Benchmark for LaBN2 (P-1)

Volume
- calculated, GGA-PBEsol: 12.4 Å³/atom
- calculated, MACE-MPA-0 (machine-learned potential): 12.98 Å³/atom
- calculated, HSE: 12.64 Å³/atom
- calculated, r²SCAN+rVV10: 12.61 Å³/atom
- calculated, r²SCAN: 12.76 Å³/atom
- expt.: 12.64 Å³/atom (diffraction)